Simulation summary

- Ag1 As2 Cu1 Li4 (space group R3m): DFT (PBE) atomic volume 14.7 Å3/atom
- Co8Ge3Si (space group Pmm2), on the lattice of Pd8Ge3Si: DFT (PBEsol) magnetic moment per atom 0.71 Bohr magnetons per atom
- ordered HfS$_{0.25}$Se$_{1.75}$ (space group Cm), +1.2% biaxial strain in the (100) plane: PBE+D3(BJ) atomic volume 24.3 Å3/atom
- ordered Mo$_{0.75}$W$_{0.25}$S$_2$ (space group P-6m2): GFN1-xTB (tight binding) (remark: doubtful: it relaxed to a cell whose proportions differ from the given one's by over 8%; without LO-TO splitting) ω$_{max}$(Γ) 443 cm⁻¹
- Zr$_3$Ni$_3$Sb$_4$ (space group I-43d), at 2.5 GPa: HSEsol (remark: doubtful: the step to a band edge, which was taken from another method's bands, may not hold here) computed direct gap E$_g$,dir 0.963 eV
- Hf$_2$WMo$_3$N$_6$ (space group P3m1), at 1.5 GPa: MACE-MPA-0 (machine-learned potential) atomic volume 10.7 Å3/atom
- CoAl (space group R-3m), spins alternating (0001) planes: DFT (PBE) mass density 5.768 g/cm3, average nearest-neighbor distance 2.495 angstrom [measured: CoAl (cubic, Pm-3m): density = 6.04 g/cm³ (theoretical density)]
- Pb$_2$ZrSnO$_6$ (space group P4mm): hybrid DFT (HSE06) computed direct gap E$_g$,dir 3.884 eV
- WSeTe, two-dimensional (2D) nanosheet, +1% biaxial strain in its plane: r2SCAN+D3(BJ) (remark: doubtful) conduction band minimum below the vacuum level 4.16 eV
- CoAuGe$_2$ (space group Pmn2$_1$): DFT (PBE) maximum first-shell bond length around gold 3.097 angstrom
- ordered Zr$_{0.25}$Ti$_{0.75}$O$_2$ (space group P1): DFT (PBE) atomic volume 12.5 Å3/atom
- NiFe (space group C2/m), -3% uniaxial strain along [010]: DFT (PBE) magnetic moment per atom 1.60 Bohr magnetons per atom [measured: unstrained Fe0.5Ni0.5 (alloy, Fm-3m): saturation moment per atom = 1.65 μB (magnetisation)]